With r2SCAN, we obtain for the (001) surface plane of tetragonal Co5 Ir2 Pd8 (space group I4/m, #87) (slab: large) a r2SCAN-calculated adsorption energy E_ads for H2O of -0.41 eV.

With HSE06, we obtain for HgCd3Ta4O14 (space group Pmna) a magnetic moment of 0.0 μB/atom.

Calculations on the (20-27) surface of Mo2Tc2C3 (space group P63/mmc) with r2SCAN yield a work function Φ of 4.4 eV.

With r2SCAN, we obtain for trigonal Hg1 S2 Se2 W2 (space group P-3m1, #164) a theoretical band gap Eg of 0.3 eV.

Calculations on tetragonal Ca3 Cl2 Cu3 O6 Y1 (space group I4mm, #107) with r²SCAN+rVV10 yield a highest magnetic moment on any atom of 0.29 Bohr magnetons, a magnetization of 0.00 T, an unsigned degree of spin polarisation at EF of 0.00 % and an energy of the lowest non-ferromagnetic order relative to the ferromagnetic state of -16 meV per magnetic atom.

With r²SCANh, we obtain for triclinic Ag1 Mg23 Mo7 N32 Re1 (space group P1, #1) a theoretical band gap Eg of 2.8 eV.

With r2SCAN, we obtain for Bi12HfO20 (space group P1) a ΔHf of -1.5 eV per atom.

Calculations on tetragonal Ge1 S1 Se1 (space group P42/nmc, #137) with r2SCAN yield a ΔHf of -0.3 eV per atom.

Calculations on cubic C8 Sc1 Ta1 Zr6 (space group Fm-3m, #225) with r2SCAN yield a shear modulus μ of 175 GPa and a Young's modulus (Y) of 421 GPa.

Calculations on the (11-20) surface plane of trigonal Cd3 Se6 Si2 (space group P-31c, #163) with r²SCAN+rVV10 yield a surface formation energy of 0.5 J/m^2.

With r²SCAN+rVV10, we obtain for orthorhombic Be3 Cd2 S1 Se4 (space group Cmc21, #36) a ρ of 4.89 g/cc, a ΔE vs. competing phases of 48 meV per atom and a cohesive energy Ec of 3.68 eV per atom.

Calculations on a Cl vacancy defect in orthorhombic Be3 Cl3 P1 S2 Si1 (space group I212121, #24) with the study of a defect in DD-RSH-CAM (with r²SCAN+rVV10's lattice and size correction) yield a DD-RSH-CAM depth of the anion-vacancy donor level below the CBM of 1.29 eV, an acceptor charge transition level (CTL) of the defect above EV in DD-RSH-CAM of 4.27 eV and a depth of the deepest CTL from the closest band edge (DD-RSH-CAM functional) of 1.29 eV.

Calculations on trigonal Al5 Ga1 P6 (space group P31m, #157) with r²SCAN+rVV10 yield a shear modulus μ of 51 GPa and a Young's modulus (Y) of 128 GPa.

Calculations on WMoSeS3 (space group Pnma) with r2SCAN yield a mean atomic volume of 20 Å³ per atom.

Calculations on SrCa3O2(O2)2 (space group P4/nmm) with G0W0@r²SCAN yield a theoretical G₀W₀ quasiparticle band gap of 5.75 eV.

Calculations on Na2ZnB2O5 (space group C2/c) with r2SCAN yield a ρ of 3.10 g/cc, a ΔE vs. competing phases of 40 meV per atom and a cohesive energy Ec of 5.24 eV per atom.

With r2SCAN, we obtain for the (10-17) surface of GeSi (space group R-3m) an IP of 4.7 eV.

Calculations on orthorhombic Al1 Hf3 N1 (space group Cmcm, #63) with r2SCAN yield a ρ of 11.52 g/cc, a ΔE vs. competing phases of -35 meV per atom, a cohesive energy Ec of 6.55 eV per atom and a DOS at the Fermi level of 0.46 per eV per atom. When Al1 Hf3 N1 (phase not stated) is measured, the density is 11.2 g/cm³ (ceramic).

Calculations on cubic Al2 Cu1 Rh1 (space group Fm-3m, #225) with r²SCAN+rVV10 yield a bulk elastic modulus of 177 GPa.

Calculations on MnPd4 (space group I4/m) with r2SCAN yield a magnetic moment of 0.0 μB/atom.

With r2SCAN, we obtain for o-Ni4B3 a ρ of 7.72 g/cc, a ΔE vs. competing phases of -19 meV per atom, a cohesive energy Ec of 5.59 eV per atom and a DOS at the Fermi level of 0.39 per eV per atom. Measurements on it find a density of 7.55 g/cm³ (o-Ni4B3, orthorhombic).

With r2SCAN, we obtain for the (311) surface plane of cubic Be1 Fe2 Pt6 (space group Fm-3m, #225) a work function Φ of 5.0 eV.

Calculations on grossular garnet Ca3Al2Si3O12 with PBEsol ΔSCF, scaled to measurement yield a predicted lowest Ce³⁺ 4f → 5d excitation energy of 2.65 eV.

Calculations on tetragonal In3 Mn4 Pd9 (space group I4/mmm, #139) with r2SCAN yield a mean atomic volume of 16 Å³ per atom.

Calculations on triclinic O12 Sn3 Tl4 (space group P-1, #2) with r2SCAN yield a shear modulus μ of 49 GPa and a Young's modulus (Y) of 134 GPa.

With r2SCAN, we obtain for Sc2Se3 (space group Fddd) a ρ of 4.48 g/cc, a ΔE vs. competing phases of -100 meV per atom and a cohesive energy Ec of 5.10 eV per atom. In the lab, Sc2Se3 (Fddd) shows a density of 4.55 g/cm³ (Sc2S3 type, orthorhombic, 298 K) and a cohesive energy of 4.91 eV per atom (heats of formation).

Calculations on the (131) surface of VCoB3 (space group Cmcm) (no spin) with PBEsol yield a surface formation energy of 2.7 J/m^2.

With HSE06, we obtain for orthorhombic Cd3 I3 Sb1 (space group Cmc21, #36) a theoretical min. direct gap of 1.98 eV.

Calculations on tetragonal Cu1 Pt4 (space group I4/m, #87) with r2SCAN yield a weighted surface energy γ̄ (Wulff shape) of 1.77 J/m^2, a flatness of the equilibrium crystal habit of 1, a Wulff shape elongation of 1.02, a sphericity (Wulff construction) of 0.92 and an energy of formation of a 5 nm nanocrystal of 0.125 eV per atom.

With r2SCAN, we obtain for hexagonal B8 Sn2 Ti5 (space group P-6m2, #187) a shear modulus μ of 157 GPa and a Young's modulus (Y) of 366 GPa.

Calculations on the (10-10) surface plane of rhombohedral Na1 O6 Sb1 Sr3 (space group R-3c, #167) with r2SCAN yield a surface formation energy of 1.3 J/m^2.

Calculations on PbZn(BO3)2 (space group P21/c) with r2SCAN yield a bulk elastic modulus of 145 GPa.